Simulation summary

hybrid DFT (HSE06) run on ZnAlPS (R3m, no. 160), B atom occupying a Zn lattice site, 1 out of 16 finished: computed widest DOS gap near the Fermi level E_F = 2.771 eV, computed electronic gap between occupied and empty levels = 0.000 eV
hybrid DFT (HSE06) run on PbCa2Br6, point defect S_Br (next to 1 Ca and 2 Pb) in a sheet, 1 of 18 replaced finished: computed widest DOS gap near the Fermi level E_F = 3.250 eV, computed electronic gap between occupied and empty levels = 0.725 eV, net spin magnetic moment per cell = 1 μ_B, maximum site-projected spin moment = 0.477 μ_B
hybrid DFT (HSE06) run on orthorhombic lanthanum disulfide finished: computed widest DOS gap near the Fermi level E_F = 1.288 eV, computed electronic gap between occupied and empty levels = 1.288 eV
optPBE-vdW run on NaCd2GaO4 (I-42m), neutral O vacancy, 40-atom cell finished: computed widest DOS gap near the Fermi level E_F = 1.429 eV, computed electronic gap between occupied and empty levels = 1.429 eV
TPSSh run on orthorhombic vanadium(V) oxide (Pmmn), point defect Ta_V, 1 of 8 replaced finished: computed widest DOS gap near the Fermi level E_F = 2.569 eV, computed electronic gap between occupied and empty levels = 2.569 eV [experimental value: undoped V2O5 (Pmmn): band gap = 2.34 eV]
hybrid DFT (HSE06) run on monoclinic ordered Mg0.25Zn0.75Se0.5Te0.5 (Cm), point defect P_Te (next to 2 Mg and 2 Zn), 25% P-doped finished: computed widest DOS gap near the Fermi level E_F = 1.416 eV, computed electronic gap between occupied and empty levels = 0.000 eV
DFT (PBEsol) run on tetragonal AlAgMg2S4 (I-42m) finished: computed widest DOS gap near the Fermi level E_F = 2.326 eV, computed electronic gap between occupied and empty levels = 2.326 eV
DD-RSH-CAM run on tetragonal STO finished: computed widest DOS gap near the Fermi level E_F = 4.232 eV, computed electronic gap between occupied and empty levels = 4.232 eV [experimental value: band gap = 3.26 eV (perovskite, single crystal, 3 K, optical absorption)]
DFT (PBEsol) run on monoclinic ordered In0.4Al0.6P (Cm), point defect Cd_Al (site 2 of 3), 1 of 9 replaced finished: computed widest DOS gap near the Fermi level E_F = 1.489 eV, computed electronic gap between occupied and empty levels = 0.000 eV
hybrid DFT (HSE06) run on tetragonal MgLi2GeTe4 (I-4), neutral point defect V_Li (site 2 of 2), 32-atom host supercell finished: computed widest DOS gap near the Fermi level E_F = 1.605 eV, computed electronic gap between occupied and empty levels = 0.000 eV
hybrid DFT (HSE06) run on CuBC4N4 (P-43m), Au substituting for B, 1 in 4 finished: computed widest DOS gap near the Fermi level E_F = 2.889 eV, computed electronic gap between occupied and empty levels = 2.889 eV
hybrid DFT (HSE06) run on tetragonal Ga3In4N7 (I-4m2) finished: computed widest DOS gap near the Fermi level E_F = 1.231 eV, computed electronic gap between occupied and empty levels = 1.231 eV
hybrid DFT (HSE06) run on GeSi2N4 (P21/m) finished: computed widest DOS gap near the Fermi level E_F = 5.318 eV, computed electronic gap between occupied and empty levels = 5.318 eV
hybrid DFT (HSE06) run on monoclinic ordered Ga0.25Al0.75As (Cm), neutral point defect As_i, 32-atom host supercell finished: computed widest DOS gap near the Fermi level E_F = 0.680 eV, computed electronic gap between occupied and empty levels = 0.680 eV, net spin magnetic moment per cell = 1 μ_B, maximum site-projected spin moment = 0.319 μ_B [experimental value: undoped Ga0.25Al0.75As (alloy, F-43m): band gap = 2.0 eV (300 K, indirect, Schottky barrier photoresponse)]
rVV10 run on h-yttrium indium oxide, point defect La_Y (site 2 of 2), 1 of 6 replaced finished: computed widest DOS gap near the Fermi level E_F = 2.083 eV, computed electronic gap between occupied and empty levels = 2.083 eV [experimental value: undoped YInO3 (P63cm): band gap = 3.8 eV (powder, diffuse reflectance edge)]
hybrid DFT (HSE06) run on cubic francium astatide (Pm-3m), neutral point defect V_Fr, 32-atom host supercell finished: computed widest DOS gap near the Fermi level E_F = 3.436 eV, computed electronic gap between occupied and empty levels = 0.000 eV
DFT (PBEsol) run on trigonal Pt2HfO6 (P-31m), neutral point defect Hf_i, 27-atom host supercell finished: computed widest DOS gap near the Fermi level E_F = 0.331 eV, computed electronic gap between occupied and empty levels = 0.042 eV
HSEsol run on monoclinic Nb2GeO6 (Cc) finished: computed widest DOS gap near the Fermi level E_F = 2.727 eV, computed electronic gap between occupied and empty levels = 2.727 eV, isotropic shear modulus μ (Hill approximation) = 65.03 GPa, VRH-averaged elastic modulus E = 164.4 GPa, Poisson's ratio from the Hill-averaged bulk and shear moduli = 0.264
hybrid DFT (HSE06) run on monoclinic Ti4Pb2O9F2 (C2/m), neutral point defect V_Ti (next to 1 F and 5 O), 34-atom host supercell finished: computed widest DOS gap near the Fermi level E_F = 1.178 eV, computed electronic gap between occupied and empty levels = 0.884 eV, net spin magnetic moment per cell = 2 μ_B, maximum site-projected spin moment = 0.802 μ_B [experimental value: undoped Ti4Pb2O9F2 (C2/m): band gap = 3.0 eV (powder, UV-visible diffuse reflectance)]
hybrid DFT (HSE06) run on tetragonal In2CdGeAs4 (I-42m), point defect Pb_Ge, 1 of 4 replaced finished: computed widest DOS gap near the Fermi level E_F = 0.219 eV, computed electronic gap between occupied and empty levels = 0.219 eV
hybrid DFT (HSE06) run on SrGa4O7 (C2/c) finished: computed widest DOS gap near the Fermi level E_F = 4.337 eV, computed electronic gap between occupied and empty levels = 4.337 eV
hybrid DFT (HSE06) run on KBPO4F (Cc), neutral P vacancy, 48-atom cell finished: computed widest DOS gap near the Fermi level E_F = 3.520 eV, computed electronic gap between occupied and empty levels = 2.481 eV, net spin magnetic moment per cell = 1 μ_B, maximum site-projected spin moment = 0.645 μ_B
HISS run on monoclinic aluminum oxide (P21/c) finished: computed widest DOS gap near the Fermi level E_F = 7.513 eV, computed electronic gap between occupied and empty levels = 7.513 eV [experimental value: Al2O3 (hR10, R-3c): band gap = 8.7 eV (ceramic, >99% purity)]
hybrid DFT (HSE06) run on hexagonal LuLa3BeS7 (P63) finished: computed widest DOS gap near the Fermi level E_F = 2.363 eV, computed electronic gap between occupied and empty levels = 2.363 eV
r2SCAN+D3(BJ) run on orthorhombic cesium zirconate (Cmcm), point defect Ti_Zr, 1 of 6 replaced finished: computed widest DOS gap near the Fermi level E_F = 4.312 eV, computed electronic gap between occupied and empty levels = 4.312 eV
hybrid DFT (HSE06) run on Ag3SbS2Se2 (C2) (remark: doubtful) finished: computed widest DOS gap near the Fermi level E_F = 0.884 eV
DFT (r2SCAN) run on Bi2Se2Te, sheet finished: computed widest DOS gap near the Fermi level E_F = 1.206 eV, computed electronic gap between occupied and empty levels = 1.206 eV
PBE0 run on trigonal Al3B3P4As2 (P3m1) finished: computed widest DOS gap near the Fermi level E_F = 1.680 eV, computed electronic gap between occupied and empty levels = 1.680 eV
AM05 run on NaBaIrH6 (F-43m) finished: computed widest DOS gap near the Fermi level E_F = 3.214 eV, computed electronic gap between occupied and empty levels = 3.214 eV
hybrid DFT (HSE06) run on brownmillerite-type dicalcium aluminate, point defect Pd_Ca, 1 of 8 replaced finished: computed widest DOS gap near the Fermi level E_F = 2.745 eV, computed electronic gap between occupied and empty levels = 2.745 eV, net spin magnetic moment per cell = 2 μ_B, maximum site-projected spin moment = 1.366 μ_B
DFT (PBEsol) run on rhombohedral bismuth indate (R3c), point defect Tl_In, 1 of 8 replaced finished: computed widest DOS gap near the Fermi level E_F = 2.484 eV, computed electronic gap between occupied and empty levels = 2.484 eV
HSEsol run on TlHSnF6 (P1), In substituting for Sn, 1 in 4 finished: computed widest DOS gap near the Fermi level E_F = 3.162 eV, computed electronic gap between occupied and empty levels = 1.449 eV, net spin magnetic moment per cell = 1 μ_B, maximum site-projected spin moment = 0.299 μ_B